Simulation summary

AuCuZn2 in Pmmn, -1.6% biaxial strain in the (001) plane | DFT (r2SCAN) | volume per atom 14.0 Å3/atom [observed: unstrained AuCuZn2 (Fm-3m): volume 14.26 Å³/atom (diffraction)]
orthorhombic MnPd$_5$ in Cmmm, no. 65 | MACE-MPA-0 (machine-learned potential) | E$_f$ -0.18 eV atom⁻¹